Computed values

Ga$_{2}$Ge$_{2}$SSe [R3m] / an independent-particle absorption spectrum (r2SCAN+D4, shifted to HSE06's gap) / calculated absorption onset relative to the band gap 0.27 eV / birefringence (λ = 589 nm) 0.016 / n(589 nm) 3.23
Mo$_{3}$O$_{14}$V$_{2}$ [Pna2$_{1}$] / r2SCAN+U / volume 14 Å^3/atom
yttrium oxide (Y$_{2}$O$_{3}$) [R$\bar{3}$c] / HSE06 / calculated bandgap 6.1 eV [experiment: Y2O3 (cubic bixbyite, Ia-3): optical gap 5.71 eV (powder, diffuse reflectance)]
AsMg$_{3}$P [P3m1], temperature: 300 / r2SCAN+rVV10 / lattice thermal conductivity κ$_{L}$ in the c direction at 300 K from the phonon BTE with the r2SCAN functional 2.10 W/mK
zircon-type ScAsO4 [I41/amd] / r2SCAN / E$_{form}$ -2.5 eV/atom
Al$_{4}$Ca$_{3}$Si$_{4}$Sr [P$\bar{6}$m2] / r2SCAN / mass per unit volume 2.58 g/cm3 / formation energy with respect to competing phases 1 meV/atom / total density of states (TDOS) at E$_{F}$ 0.34 per eV per atom
C$_{4}$Hf$_{3}$Zr [Pm$\bar{3}$m] / phonons alone in PBEsol, at 300 K, with spin-orbit coupling / ρ$_{ph}$(300 K) with SOC 15.98 μΩ·cm / conduction-electron mean free path at 300 K with spin-orbit effects included 23.8 nm
ReZr$_{8}$(12$\bar{3}$2) [R$\bar{3}$] / r2SCAN / work function Φ 3.3 eV
Mn$_{2}$O$_{6}$Ti [C2/m] / PBEsol+U, of the electrons alone, at long wavelengths / Δn 0.614 / real part of the refractive index 2.894
cesium tungstate (Cs$_{2}$WO$_{4}$) [C2/m], (40$\bar{1}$) facet / r2SCAN / specific surface energy 0.2 J/m²
N$_{4}$Ta$_{3}$ [I$\bar{4}$m2] / r2SCAN+rVV10 / intermediate principal plasma energy normalized to the largest 1 / solar-weighted absorptance of a planar surface 55 % / visible light transmission (VLT) at 10 nm film thickness 37 % / −ε′/ε″ (633 nm) 0.00 / power reflection coefficient at 633 nm 37 % / ΔR between polarizations at 633 nm 1 points
ZnBeSe2 [P-4m2] / r2SCAN+rVV10 / volume 20 Å^3/atom
BaHfSe3 [P63/mmc], gap: HSE06, wavelength: 248, period: 100, width: 30, height: 150 / Meep, on r2SCAN+U with the gap of HSE06 / wire-grid polarizer extinction ratio at 248 nm 33.8 dB / transmission of the wire grid at 248 nm 44 %
As$_{2}$Cs$_{2}$O$_{16}$SnTiW$_{2}$(11$\bar{2}$) [P1] / r2SCAN / specific surface energy 0.4 J/m²
orthorhombic Gd$_{2}$O$_{5}$Ti / r2SCAN (remark: the magnetic order is undecided) / max. atomic moment 6.87 μ_B / saturation magnetization 0.00 T / min(E$_{non}$-FM) − E$_{FM}$ -3 meV per magnetic atom
B$_{2}$BeC$_{2}$ [Pmmn] / HSE06 / calculated smallest direct gap 1.68 eV